First-principles data

| Crystal | Symmetry | Case | Functional | Calculated band gap [eV] | observed |
|---|---|---|---|---|---|
| Ag2Au | #71 | - | LDA | 0.0 | - |
| AuMgLiSe2 | #49 | - | optB86b-vdW | 2.1 | - |
| AlSi3C3N | #6 | keeping the GaSi3C3N lattice | PBEsol | 2.4 | - |
| In2AuTi | #123 | - | BLYP | 0.0 | - |
| PtRuTiHfSb2 | #9 | uniaxial strain ε = +2.4% along [010] | DSH+SOC | 1.3 | - |
| Sn2YAl | #139 | keeping the MgYSn2 lattice | HSE06 | 0.0 | - |
| CaF2 | Fm-3m | - | r2SCAN+D3(BJ) | 8.1 | band gap = 12.0 eV (approximate value) |
| rock salt SnP | - | - | HSE12s | 0.0 | - |
| Nb3TaAs2P2 | #8 | (001) plane strained biaxially by -2.4% | HSE03+SOC | 0.0 | - |
| La3Ge | #139 | - | AM05 | 0.0 | - |
| Ti3N4 | C2/m | - | HSE06 | 1.1 | Ti3N4 (phase not stated): optical gap = 0.93 eV |
| V2TiSi6 | #21 | keeping the TiNb2Si6 lattice | HSE06 | 0.0 | - |
| β-PtO2 | #58 | uniaxial strain ε = -4.5% along [001] | WC | 0.8 | PtO2 (P-3m1): band gap = 1.3 eV (film, optical) |
| two-layer pseudowollastonite (CaSiO3) | C2/c | +2% biaxial strain in the (001) plane | HSE06 | 6.4 | - |
| Zn2Ni3Ca | #191 | - | HSE06 | 0.0 | - |
| Co7Ag | #123 | - | vdW-DF-cx | 0.0 | - |
| Hf3N4 | #12 | - | PBEsol | 0.9 | Hf3N4 (cubic Th3P4 type, I-43d): band gap = 1.8 eV (nearly direct; spectroscopy combined with theory, soft X-ray spectroscopy) |
| InSbS3 | #36 | uniaxial strain ε = -1.2% along [010] | PBE0 | 1.7 | - |
| Al5N2P3 | R3m | - | HSE06 | 0.6 | - |
| SnGe6C | #156 | uniaxial strain ε = +2.25% along [0001] | HSE06 | 0.0 | - |
| HgPbS2 | #26 | - | evGW@r2SCAN | 1.8 | - |
| 2H-MoTe2 | #194 | at 3 GPa | r2SCAN+rVV10 | 0.7 | MoTe2 (2H hexagonal, P63/mmc) at ambient pressure: band gap = 0.83 eV |
| Sn3NiBa | #107 | keeping the SrNiSn3 lattice | HISS+SOC | 0.0 | - |
| ZnAg2Sr | #160 | - | AM05 | 0.0 | - |
| Zn4ScCa | #47 | (001) plane strained biaxially by +2% | HSE06 | 0.0 | - |
| YInS2 | P63/mmc | - | LDA | 0.9 | - |
| Zr2WTaC4 | #25 | - | HSE12s+SOC | 0.0 | - |
| Bi2La2O4SeS | #6 | - | DD-r2SCANH+SOC | 3.3 | - |
| GaSrH5 | #4 | keeping the BaGaH5 lattice | GW (G0W0 from r2SCAN) | 5.1 | - |
| GaTa2C MAX phase | - | (0001) plane strained biaxially by +1.2% | HSE06 | 0.0 | - |
| Na3PSe4 | #31 | - | GW (G0W0 from r2SCAN) | 3.8 | - |
| GaInNAs | Pmn21 | - | HSE06 | 0.0 | - |